{"formula": "CaCdN", "sg": "P4/nmm", "xc": "r2SCAN+rVV10", "calculated band gap Eg [eV]": 0.0}
{"formula": "AlGe14VO32", "sg": "Cmmm", "xc": "HSE06 hybrid DFT", "calculated band gap Eg [eV]": 2.5}
{"formula": "Ti3Ta2Ga2C4", "sg": "R-3m", "xc": "r2SCAN meta-GGA", "calculated band gap Eg [eV]": 0.0}
{"formula": "Cs2Rb6Sb2O9", "sg": "C2/m", "xc": "r2SCAN meta-GGA", "calculated band gap Eg [eV]": 1.1}
{"formula": "magnesium iron hydride (Mg2FeH6)", "sg": "Fm-3m", "xc": "HSE06 hybrid DFT", "calculated band gap Eg [eV]": 4.2}
{"formula": "BiSbCl6", "sg": "P3", "xc": "HSE06+D3", "calculated band gap Eg [eV]": 4.5}
{"formula": "K5Na(IO3)6", "sg": "P3", "xc": "G0W0 with spin-orbit coupling", "calculated band gap Eg [eV]": 5.1}
{"formula": "SrRuS2", "sg": "R-3m", "xc": "HSE06 hybrid DFT", "calculated band gap Eg [eV]": 2.0}
{"formula": "ThNH", "sg": "R-3m", "xc": "HSE06 hybrid DFT", "calculated band gap Eg [eV]": 2.6}
{"formula": "rorisite (CaClF)", "sg": "P4/nmm", "xc": "HSE06 hybrid DFT", "calculated band gap Eg [eV]": 7.3}
{"formula": "Nb2MoO6(SeO3)2", "sg": "C2", "xc": "HSE06+D3", "calculated band gap Eg [eV]": 3.3}
{"formula": "lithium antimonate (LiSbO3)", "sg": "Fddd", "xc": "HSE06 hybrid DFT", "calculated band gap Eg [eV]": 4.7}
{"formula": "YBiF6", "sg": "Pmn2_1", "xc": "r2SCAN meta-GGA", "calculated band gap Eg [eV]": 6.1}
{"formula": "PbAs2O6", "sg": "P63/mcm", "xc": "DD-r2SCANH with spin-orbit coupling", "calculated band gap Eg [eV]": 4.8}
{"formula": "Cs2PtH6", "sg": "Fm-3m", "xc": "r2SCAN meta-GGA", "calculated band gap Eg [eV]": 4.2}
{"formula": "sodium yttrium sulfide (NaYS2)", "sg": "R-3m", "xc": "HSE06 hybrid DFT", "calculated band gap Eg [eV]": 3.3, "lab value": "NaYS2 (R-3m): band gap = 4.01 eV (doped, band edge in photoluminescence excitation)"}
{"formula": "potassium lutetium sulfide (KLuS2)", "sg": "R-3m", "xc": "HSE06 hybrid DFT", "calculated band gap Eg [eV]": 3.3, "lab value": "optical gap = 4.03 eV (at room temperature, by photoluminescence excitation, on Eu-doped single-crystalline platelets)"}
{"formula": "Cs3(HF2)2I", "sg": "Amm2", "case": "NM calculation", "xc": "r2SCAN+rVV10", "calculated band gap Eg [eV]": 3.9}
{"formula": "CuAlS2", "sg": "P-4m2", "xc": "HSE06 hybrid DFT", "calculated band gap Eg [eV]": 2.8, "lab value": "CuAlS2 (chalcopyrite): band gap = 3.5 eV (approximate)"}
{"formula": "TlGaF4", "sg": "Cmcm", "xc": "DD-r2SCANH with spin-orbit coupling", "calculated band gap Eg [eV]": 6.6}
{"formula": "tin disulfide (SnS2)", "sg": "P6_3/mmc", "xc": "HSE06 hybrid DFT", "calculated band gap Eg [eV]": 2.2, "lab value": "SnS2 (2H, P-3m1): band gap = 2.2 eV (indirect)"}
{"formula": "InSn2TaO8", "sg": "C2/m", "xc": "HSE06 hybrid DFT", "calculated band gap Eg [eV]": 4.1}
{"formula": "PrPt5", "sg": "P6/mmm", "xc": "r2SCAN meta-GGA", "remark": "4f levels left out", "calculated band gap Eg [eV]": 0.0}
{"formula": "Sr2O(O2)", "sg": "C2/m", "xc": "r2SCAN+rVV10", "calculated band gap Eg [eV]": 3.7}